{"formula": "HgPO2I", "sg": "P21/m", "xc": "r²SCAN+rVV10", "m_e* [m_e]": 0.83}
{"formula": "LiAg2SbS4", "sg": "I-4", "case": "+1% uniaxial strain along [110], other dimensions held", "xc": "HSE06", "remark": "without LO-TO splitting", "maximum zone-center phonon frequency (no LO-TO splitting) [cm-1]": 364}
{"formula": "ordered BaS0.25Se0.75", "sg": "Cmmm", "case": "+2.4% (100) biaxial strain, out-of-plane dimension fixed", "xc": "r2SCAN", "ΔE vs. the undeformed cell [meV/atom]": 11.48, "mean in-plane stress (negative in compression) [GPa]": 2.028}
{"formula": "Cd2Zn2SeTe3", "sg": "Pmm2", "xc": "PBEsol", "E_form [eV per atom]": -0.4}
{"formula": "L12 FePd3", "case": "at 2.5 gigapascals", "xc": "PBEsol", "lowest Γ-point phonon frequency excluding acoustic modes (imaginary reported as negative) [cm-1]": 139.9}
{"formula": "Si5C", "sg": "P3m1", "case": "at 4 gigapascals", "xc": "HSEsol", "lowest Γ-point phonon frequency excluding acoustic modes (imaginary reported as negative) [cm-1]": 98.45}
{"formula": "ZnTiF6", "sg": "Fm-3m", "xc": "LDA", "remark": "doubtful", "hole eff. mass (directional harmonic avg.) [m_e]": 1.185}
{"formula": "Mg3Mn2HgS6", "sg": "P3m1", "xc": "PET-OMat-S (machine-learned potential)", "remark": "not the ground state; without LO-TO splitting", "maximum zone-center phonon frequency (no LO-TO splitting) [cm-1]": 366}
{"formula": "ScIrAg6", "sg": "Fm-3m", "xc": "vdW-DF-C09", "remark": "doubtful", "density of states N(E) averaged over approximately E_F ± 0.2 eV [states/eV per atom]": 0.534}
{"formula": "body-centered cubic Na", "case": "-2.25% (111) biaxial strain, out-of-plane dimension fixed", "xc": "r²SCAN+D3(BJ)-ATM", "density of states N(E) averaged over approximately E_F ± 0.2 eV [states/eV per atom]": 0.424, "⟨v_F⟩ [10⁵ m/s]": 11.38, "direction-averaged Drude plasma frequency [eV]": 6.331, "intraband plasma frequency ω_p (E ∥ ab) [eV]": 6.336, "bare c-axis plasma frequency ω_p,c [eV]": 6.322, "(ρλ)_avg over directions [10⁻¹⁶ Ω m²]": 13.55, "experiment": "unstrained Na (Im-3m): plasma energy 5.91 eV (from optical plasma edge, core polarisation neglected), plasma energy 5.7 eV (Drude fit to optical data); unstrained Na (bcc, Im-3m): plasma energy 5.71 eV (optical)"}
{"formula": "ScGaAlN3", "sg": "I4mm", "xc": "r2SCAN", "remark": "without LO-TO splitting", "maximum zone-center phonon frequency (no LO-TO splitting) [cm-1]": 743}
{"formula": "ordered Cd0.75Hg0.25Te", "sg": "R3m", "case": "at 2 gigapascals", "xc": "Stillinger-Weber (force field)", "remark": "without LO-TO splitting", "maximum zone-center phonon frequency (no LO-TO splitting) [cm-1]": 210}
{"formula": "CsK2I3", "sg": "P-3m1", "case": "on the lattice of RbK2I3", "xc": "PBEsol", "remark": "without LO-TO splitting", "maximum zone-center phonon frequency (no LO-TO splitting) [cm-1]": 131}
{"formula": "Ag5Al", "sg": "P-62m", "xc": "r2SCAN", "density [g/cm3]": 9.303, "⟨d_NN⟩ [Å]": 2.840, "lattice parameter a [Å]": 4.983, "lattice parameter c [Å]": 4.701, "mean distance between the silver site and the 12 closest atoms [Å]": 2.880}
{"formula": "Y2ScAlO6", "sg": "R-3", "xc": "r²SCAN+rVV10", "m_e* [m_e]": 0.97}
{"formula": "ordered MgTe0.25Se0.75", "sg": "Pm-3m", "case": "-1% (111) biaxial strain", "xc": "r2SCAN", "remark": "without LO-TO splitting", "maximum zone-center phonon frequency (no LO-TO splitting) [cm-1]": 280}